GLLB-SC run on ordered Mg0.5Zn0.5O [P3m1], (0001)-plane biaxial strain: -3.6% finished: theoretical band gap = 3.2 eV; vs experiment: Mg0.5Zn0.5O (alloy, P63mc): band gap 4.5 eV (film)
LAK run on CuO5Zn4 [I-4m2] finished: DOS near E_F (about ±0.2 eV) = 0.200 states/eV per atom, spin polarization near the Fermi level = -99.87 %, maximum local spin moment = 0.624 μB